Crystal, Symmetry, Case, Method, Average volume per atom [Å³/atom], lab value
Ca2PtAu, "Amm2, #38", -, rSCAN, 24.0, -
TiTaGaAl, "Pmmm, #47", -, vdW-DF-cx, 15.8, -
KYS2, "R-3m, #166", under biaxial strain of -1% in the (11-20) plane, PBEsol, 24.7, "unstrained KYS2 (R-3m): volume 25.54 Å³/atom (293 K, diffraction)"
cadmium bromide, "R-3m, #166", -, PET-OMAD-S+D3(BJ) (machine-learned potential), 26.8, -
TaNb2Ga, "P4/mmm, #123", -, r2SCAN+rVV10, 17.0, -
RbGaGeCl6, "P312, #149", -, PBEsol, 29.9, -
WTaGe2Si2, "Amm2, #38", -, r²SCAN, 14.7, -
BaGa, Cmcm, -, PBEsol, 32.9, -
RbCa3ZnPAs2, "Pmm2, #25", -, PET-OMAD-S (machine-learned potential), 29.5, -
Pb4Sn2SeTe5, "P3m1, #156", -, mBEEF, 32.7, -
CaAgSI, "R-3m, #166", -, rVV10, 27.8, -
Li4AuNI2, "Immm, #71", -, r²SCAN, 21.3, -